Calculated properties

We ran PET-OMat-S (machine-learned potential) on a chromium-for-silicon substitution in C54 titanium disilicide in Fddd (1 in every 24 substituted) and found that its substitution energy is 1.43 eV.

We ran rMS-RPBEl on a 2D sheet of GeRhTe3 in R-3 (thickness 1 layer) and found that its VBM depth below vacuum is 4.68 eV.

We ran DFT (r2SCAN) on a neutral aluminum vacancy in CuInAl4O8 in F-43m (28-atom simulation cell) and found that its total magnetization of the cell is 3 μ_B and its largest single-site spin moment (m_max) is 0.787 μ_B.

When a copper-for-aluminum substitution (site 1 of 2) in D022 titanium trialuminide in I4/mmm (1 in every 27 substituted) is calculated with OFR2 (remark: doubtful: it includes the strain energy of another functional's geometry), the substitution energy is 1.09 eV.

We ran DFT (r2SCAN) on a neutral indium vacancy (site 1 of 2) in ScIn2Al2N5 in Cm (30-atom simulation cell) and found that its mean outward NN displacement Δr around the defect is 0.108 Å and its maximum displacement of a host atom from its unrelaxed position is 0.130 Å.

We ran r2SCAN+rVV10 on FeNi3B2 in Fmm2 (remark: doubtful: it includes the strain energy of another functional's geometry) and found that its formation energy from the elements is -0.24 eV/atom.

When a neutral tin vacancy (10-fold site) in AgSn5 in Fmmm (24-atom supercell, Ag-rich conditions) is calculated with BEEF-vdW (remark: doubtful: it includes the strain energy of another functional's geometry), the energy of formation is -0.04 eV.

We ran DFT-PBEsol on the Ti3VC2N2 (010) surface in Cm (t_film = 5.9 Å) and found that its γ_surf is 3.26 J m⁻².

When the (100) surface of Cs2ZnSnTe4 in I-42m (18.0 Å film) is calculated with r2SCAN+SOC (remark: doubtful: it includes the strain energy of another functional's geometry), the γ_surf is 0.19 J m⁻².

When a neutral Rh-on-Pd antisite (next to 10 Pd and 2 Rh) in RhPd8 in I4/mmm (27-atom cell) is calculated with DFT (r2SCAN), the mean outward NN displacement Δr around the defect is -0.013 Å and the maximum displacement of a host atom from its unrelaxed position is 0.038 Å.

We ran DFT (r2SCAN) on Cd substituting for Ge in orthorhombic CuGeO3 in Pmma (1 in 6) (remark: not the ground state) and found that its calculated largest energy gap near the Fermi level is 0.292 eV and its calculated energy separation between the highest filled and lowest empty states is 0.271 eV. Experiment gives undoped CuGeO3 (orthorhombic chain germanate, Pmma) a band gap of 3.5 eV (optical absorption).

We ran vdW-DF-cx on a neutral lithium vacancy in LiAgCl2 in I-42d (relative to the pure elements, supercell of 32 atoms) (remark: doubtful: it includes the strain energy of another functional's geometry) and found that its energy of formation is 3.96 eV.

We ran DFT-PBEsol on the (001) surface of CoNi2Sn4 in C2/m (15.0 Å film) and found that its γ_surf is 1.02 J m⁻².

We ran DFT-PBEsol on La5P4As in Immm and found that its bulk modulus is 76 GPa.

We ran WC on the Au3GaSn (010) surface in P2_1/m (t_film = 8.4 Å) (remark: doubtful: it includes the strain energy of another functional's geometry) and found that its γ_surf is 0.95 J m⁻².

We ran hybrid DFT (HSE06) on Mg6RhAg2 in P-3m1 and found that its electronic DOS in a window of about ±0.2 eV centered on the Fermi energy is 0.329 states/eV per atom.

We ran hybrid DFT (HSE06) on a chlorine-for-sulfur substitution in CaAg2SnS4 in I-42m (1 in every 16 substituted) (remark: doubtful: a missing or small moment may come from starting with too little spin, or none) and found that its calculated largest energy gap near the Fermi level is 1.433 eV and its calculated energy separation between the highest filled and lowest empty states is 0.000 eV.

When Ti4Co5Ag in P4/mmm is calculated with r2SCAN+rVV10 (remark: doubtful: it includes the strain energy of another functional's geometry), the formation energy from the elements is -0.16 eV/atom.

We ran DFT-PBEsol on a copper-for-zinc substitution in LaAu4ZnAl2 in R-3m (1 in every 4 substituted) and found that its electronic DOS in a window of about ±0.4 eV centered on the Fermi energy is 0.390 states/eV per atom.

When Sc3InGa2Al4N10 in C2 is calculated with hybrid DFT (HSE06), the average distance between In and its 4 nearest neighbours is 2.139 Å and the average distance between Sc and its 4 nearest neighbours is 2.073 Å.

We ran r2SCAN+D3(BJ)-ATM on a 2D sheet of Ga4SeS3 in C2/m (N = 2 layers) and found that its harmonic mean of the directional hole effective masses is 4.365 m_0.

When the (001) surface of NbMoSi in Pnma (4.0 Å film) is calculated with HSE12s (remark: doubtful: it includes the strain energy of another functional's geometry), the γ_surf is 2.81 J m⁻².

When a neutral hafnium vacancy (site 1 of 5) in Hf5ZrC3N3 in P3m1 (36-atom simulation cell) is calculated with hybrid DFT (HSE06), the electronic DOS in a window of about ±0.4 eV centered on the Fermi energy is 0.161 states/eV per atom.

We ran rev-vdW-DF2 on Sn5Ge3P8 in Cm and found that its mean atomic volume is 24.9 Å^3/atom.